Simulation summary

We ran DFT-PBEsol on GaAl2P2Sb [P3m1] and found that its elastic constant C44 is 32.71 GPa, its Poisson's ratio ν_H in the Hill approximation is 0.277, its empirically estimated Vickers hardness is 5.506 GPa, its polycrystalline longitudinal elastic wave velocity v_l is 5.668 km s⁻¹, its isotropic aggregate V_S is 3.146 km s⁻¹ and its Debye temperature from elastic constants is 366.4 K.
When Sr2HfTiO6 [P4/m] (+0.75% biaxial strain in the (001) plane) is calculated with MACE-MPA-0 (machine-learned potential), the E_strained − E_unstrained is 1.336 meV atom⁻¹ and the mean biaxial stress (tension positive) is 2.158 GPa.
When MoWO₆ [Pmc2₁] (uniaxial [010] strain of +0.5%) is calculated with rVV10, the a is 3.742 Å, the b-axis lattice constant is 3.895 Å, the c-axis lattice parameter is 14.16 Å, the theoretical density is 6.049 g/cm3, the average nearest-neighbor distance is 1.790 Å and the shortest bond length from Mo to its first coordination sphere is 1.686 Å.
When ZnAu₃ [Pm-3m] is calculated with DFT-PBEsol, the formation enthalpy is -0.1 eV atom⁻¹.
When SnMoS2Se2 [P3m1] (+1.6% biaxial strain in the (0001) plane, other dimensions held) is calculated with DFT (LDA), the computed VBM–CBM gap is 0.0 eV.
When a sheet of SnGeSe4 is calculated with HSE06+D3(BJ), the CBM depth below vacuum is 5.5 eV.
We ran DFT-PBEsol on Hg2SnSe2Te [P3m1] (at 1.5 GPa) and found that its mean atomic volume is 25 A^3/atom.
When Al₂PdRu [P4/mmm] (keeping the RuNiAl₂ lattice) is calculated with DFT (LDA), the average nearest-neighbor distance is 2.498 Å and the ⟨d⟩ from the Pd site to its 14 NNs is 2.706 Å.
When LiAgMn2O4 [P2/m] is calculated with DFT-PBE, the mean atomic volume is 11 A^3/atom.
When CuAl0.5Ga0.5O2 (alloy, R-3m) is measured, the band gap is 2.84 eV (optical absorption). We ran DFT (LDA) on Cu2GaAlO4 [P-3m1] and found that its computed VBM–CBM gap is 1.2 eV.
When MnCoNi2 [Pmmm] is calculated with DFT-PBEsol, the maximum first-shell bond length around cobalt is 2.470 Å.
When AlGaN2 [P3m1] is calculated with MS2, the computed min. direct gap is 3.084 eV.
We ran DFT-r2SCAN on PtIn2 [Fm-3m] (+1% biaxial strain in the (001) plane) and found that its density of states within about 0.2 eV of the Fermi energy is 0.369 states/eV per atom, its mean Fermi speed is 11.72 10⁵ m/s, its E_strained − E_unstrained is 1.724 meV atom⁻¹ and its mean biaxial stress (tension positive) is 1.269 GPa.
When SrCaSi [Pnma] (-1% biaxial strain in the (001) plane) is calculated with DFT-r2SCAN, the CBM effective mass is 0.23 m_0.
We ran rigid-ion Morse (force field) on NiO [R-3m] (+1.8% shear strain between [11-20] and [1-100]) and found that its ω_max(Γ) of the simulation cell is 722.8 cm⁻¹, its E_strained − E_unstrained is 1.079 meV atom⁻¹ and its stress in shear is 2.089 GPa.
When CdHgZn2Se4 [P3m1] is calculated with DFT-PBE, the computed min. direct gap is 0.172 eV.
When InTe [P-6m2] is calculated with PBE+D3(BJ), the structural energy difference relative to the C2/m form is 3.26 meV atom⁻¹.
We ran TPSS on NbHf₂VO₈ [I-4] (remark: doubtful: it includes the strain energy of another functional's geometry) and found that its formation enthalpy is -3.0 eV atom⁻¹.
When Ag₃Mn [Cmmm] is calculated with PW91 (remark: not the ground state), the magnetic moment per atom is 1.0 μB/atom.
We ran PET-OMAD-S+D3(BJ) (machine-learned potential) on 6H-CdI₂ [P-3m1] (ε_biax = -3% in the (0001) plane) and found that its softest optical mode frequency at q = 0 (negative if unstable) is 17.93 cm⁻¹.
When Ga₄PAs₃ [Amm2] (keeping the In₄PAs₃ lattice) is calculated with DFT-PBEsol, the average nearest-neighbor distance is 2.586 Å and the ⟨d⟩ from the Ga site to its 4 NNs is 2.615 Å.
When Sr2HfRuO6 [I4/m] is calculated with r2SCAN+rVV10 (remark: doubtful: it includes the strain energy of another functional's geometry), the formation enthalpy is -3.0 eV atom⁻¹.
When TaSi₂C₃ [P3m1] (ε_biax = -0.5% in the (11-20) plane) is calculated with DFT-PBE, the mean atomic volume is 12 A^3/atom.
In experiments on AlAs (F-43m), the volume is 22.67 Å³/atom (diffraction). We ran DFT-PBE on wurtzite AlAs [P63mc] and found that its mean atomic volume is 24 A^3/atom.